DFT results

r2SCAN meta-GGA run on CrGa₂InS₆ (C2/c) finished: electron m* at 5° relative to the a axis = 1.4 m_e, conduction-band effective mass along b = 1.7 m_e, me* at 5° from the ab-plane normal = 13 m_e
r2SCAN+U run on U2PuO6 (Immm) finished: magnitude of the U spin magnetic moment with spin-orbit coupling = 1.54 μB, magnitude of the Pu spin magnetic moment with spin-orbit coupling = 3.66 μB, net spin moment with SOC = 7.64 μB per formula unit
r2SCAN meta-GGA run on AlMgCu₂S₄ (I4̄2m) finished: hyperbolic spectral bandwidth Δ(ħω) = 0.24 eV, average interband contribution to Im(ε) in the 800–2500 nm range = 3.2
r2SCAN+rVV10 run on Ba₄Se₂BrCl (P2/m) finished: absorption cross section per unit volume of a small sphere in water from 400 to 700 nm = 5.3 μm²/μm³, absorption cross section per unit volume of a small sphere in water from 700 to 1350 nm = 47 μm²/μm³
r2SCAN meta-GGA run on CuIr (P4/nmm) finished: C11 = 411 GPa, C12 = 181 GPa, C13 = 193 GPa, C33 = 259 GPa, C44 = 145 GPa, C66 = 140 GPa
r2SCAN+U+rVV10 run on Fe₂RbBr₆ (C2) finished: net magnetization = 0.00 μ_B/atom
r2SCAN+U run on CuCoCrO4 (P4122) finished: energy above the convex hull = 31 meV per atom, ρ = 5.84 g cm⁻³
r2SCAN shifted to the HSE06 gap with spin–orbit coupling run on Sn₂Sb₂Se₅ (P3̄m1) finished: n(E ⊥ c) at 589 nm = 4.80, refractive index along the c axis at 589 nm = 6.01
r2SCAN+U+rVV10 run on MoCaTlCl₆ (P3̄1c) finished: nearest-neighbour Mo–Cl distance = 2.48 Å, nearest-neighbour Ca–Cl distance = 2.72 Å, nearest-neighbour Tl–Cl distance = 3.14 Å
r2SCAN meta-GGA run on CsAgSe₂O₈ (C2/m) finished: O 2p PDOS per atom integrated over occupied states = 4.8, DOS-weighted average of E − E_VBM over occupied O 2p states = -2.15 eV
r2SCAN+rVV10 run on Bi₅InCa₂ (Cmmm) finished: enthalpy of formation = -0.43 eV/atom
r2SCAN shifted to the HSE06 gap run on BiPbLiF₈ (I4̄) finished: n(E ⊥ c) at 589 nm = 1.71, refractive index along the c axis at 589 nm = 1.75
r2SCAN meta-GGA run on Ga₂FeZr₃Hf₃ (P6̄2m) finished: D(EF) with spin-orbit interaction = 1.08 per eV per atom
r2SCAN meta-GGA run on LuNi5 (P6/mmm) finished: mean Bader effective charge QB of Lu = 1.70 e, mean Bader effective charge QB of Ni = -0.34 e
r2SCAN+rVV10 run on ThBrCl₃ (Cmcm) finished: effective mass of electrons in the layer plane = 2.2 m_e, electron density-of-states effective mass = 5.0 m_e, conduction-band effective DOS at room temperature = 2.8e+20 cm⁻³, energy separation to the next conduction band = 0.00 eV, hole effective mass mh* = 4.7 m_e, in-plane hole effective mass = 4.2 m_e
r2SCAN+rVV10 run on C₁₄H₈ClCuN₅O₄ (Cc) finished: enthalpy of formation = 0.03 eV/atom
r2SCAN with spin–orbit coupling run on Y₂TeO₆ (P2₁2₁2₁) finished: spin splitting of the valence band = 2 meV, SOC-induced conduction-band spin splitting = 0.00 meV
r2SCAN meta-GGA run on PtPdY₂ (P4/mmm) finished: Y 4d PDOS per atom integrated over occupied states = 2.0, mean energy of the filled yttrium 4d states measured from the Fermi level = -2.78 eV, Pd 4d PDOS per atom integrated over occupied states = 9.3, mean energy of the filled palladium 4d states measured from the Fermi level = -3.42 eV, Pt 5d PDOS per atom integrated over occupied states = 9.0, mean energy of the filled platinum 5d states measured from the Fermi level = -3.55 eV
r2SCAN+U run on Co₃Ag₅F₁₂ (P6̄2m) finished: V/N = 13.3 Å^3/atom
r2SCAN meta-GGA run on Y3Ir (Pnma) finished: mean Bader atomic volume of yttrium = 22.4 Å3, mean Bader atomic volume of iridium = 41.4 Å3
r2SCAN meta-GGA run on GaIn₂Pt₉ (P4/mmm) finished: plasma energy = 4.13 eV, vF,rms = 3.77 ×10⁵ m/s, resistivity–mean free path product (ρλ) = 11.9 ×10⁻¹⁶ Ω m², lowest Drude plasma frequency = 3.44 eV, ħω_p (max) = 4.43 eV, resistivity × MFP along the best axis = 10.4 ×10⁻¹⁶ Ω m²
r2SCAN+rVV10 run on CrPd₂O₆ (P1̄) finished: B/G = 1.77, longitudinal speed of sound = 4.90 km/s, S-wave velocity VS = 2.78 km/s, Debye velocity = 3.09 km/s, ΘD = 412 K, minimum lattice thermal conductivity κ_min = 1.2 W/mK
r2SCAN+U shifted to the HSE06 gap run on CoCuLiF₆ (P4₂nm) finished: direct absorption edge (α = 1 μm⁻¹) = 2.92 eV, computed absorption onset relative to the band gap = 0.00 eV, direct absorption edge (α = 10 μm⁻¹) = 2.92 eV, α at 589 nm (direct transitions only) = 0.00 per μm, theoretical maximum power conversion efficiency of a 0.5 μm thick solar cell from direct absorption = 4.7 %
r2SCAN+U run on BaCoO3 (C2) finished: V/N = 12.8 Å^3/atom [observed: BaCoO3 (P-6m2): volume = 13.11 Å³/atom (diffraction)]